Simulation summary

Compound, Symmetry, Case, lab value, Functional, Remark, Result
GaAlInN3, No. 8, -, -, PET-MAD-S 1.6 (machine-learned potential), -, volume 12.3 Å³ per atom
PtAs2, Pa-3, -, "density = 10.58 g/cm³ (sperrylite, natural crystal), a = 5.986 Å (sperrylite, pyrite type)", DFT (PBE), -, density 10.30 g/cm³; mean distance to the nearest neighbour 2.477 Å; lattice constant a 6.059 Å; mean distance from the As site to its 4 nearest neighbours 2.509 Å
MnOTe, Imm2, -2% biaxial strain in the (001) plane, -, DFT (PBEsol), -, longest distance from Te to its first shell of neighbours 2.678 Å; strain normal to the (001) plane 1.673 %
MnLi2O2, No. 71, -, -, DFT (r2SCAN), "not the ground state; doubtful: the run may have ended in a false, metastable or unconverged electronic or spin state; without LO-TO splitting", top optical phonon 630 cm⁻¹
ZnMgSi2O6, No. 8, "biaxial ε_∥ = +1.5%, (100) plane", -, rigid-ion Morse (force field), -, volume 10.1 Å³ per atom
NaIO2F2, No. 63, "biaxial ε_∥ = +2.4%, (010) plane", "unstrained NaIO2F2 (Cmcm): volume = 15.43 Å³/atom (293 K, diffraction)", PET-MAD-S 1.6 (machine-learned potential), -, volume 16.1 Å³ per atom
Ga3Ni2, No. 164, -, "a = 4.06, c = 4.9 Å (D5_13 type)", DFT (PBE), -, lattice constant a 4.076 Å; lattice constant c 4.920 Å; density 7.660 g/cm³; mean distance to the nearest neighbour 2.452 Å
ZnMg3O4, No. 123, -3.6% [001] uniaxial strain, -, vdW-DF-cx, -, theoretical smallest direct gap 3.634 eV
VBiSe4, No. 10, -, -, PBE+D3(BJ), -, lattice constant a 5.519 Å; lattice constant b 3.636 Å; lattice constant c 6.928 Å; density 6.891 g/cm³; mean distance to the nearest neighbour 2.556 Å; β of the conventional cell 93.52 °
ScAlPAs, Pmn21, -, -, DFT (PBEsol), -, density 3.326 g/cm³; mean distance to the nearest neighbour 2.436 Å; lattice constant a 4.086 Å; lattice constant b 7.732 Å; lattice constant c 5.620 Å; mean distance from the Sc site to its 4 nearest neighbours 2.652 Å
antiperovskite Ca3NBi, Pm-3m, -, volume = 23.36 Å³/atom (diffraction), WC, -, volume 22.8 Å³ per atom
Fe2CoNi, R3m, -, -, DFT (PBE), -, net moment 1.84 μB per atom
ferric orthophosphate, No. 63, "biaxial ε_∥ = -2%, (001) plane", -, DFT (PBE), -, net moment 0.81 μB per atom
BiCu2Ag, No. 216, -, -, DFT (PBEsol), -, density of states within about 0.2 eV of the Fermi level 0.363 states/eV per atom; mean Fermi velocity 7.596 10⁵ m/s
CsCl-type rubidium bromide, -, +0.75% [110] uniaxial strain, "unstrained RbBr (rocksalt, Fm-3m): band gap = 7.4 eV", r²SCANh, -, theoretical band gap 5.60 eV
iron dichloride, No. 12, with the lattice vectors of MnCl2, "unstrained FeCl2 (R-3m): saturation moment per atom = 1.467 μB (single crystal, in a saturating field, 4.2 K, saturation magnetisation above the metamagnetic transition)", DFT-LDA, -, net moment 0.00 μB per atom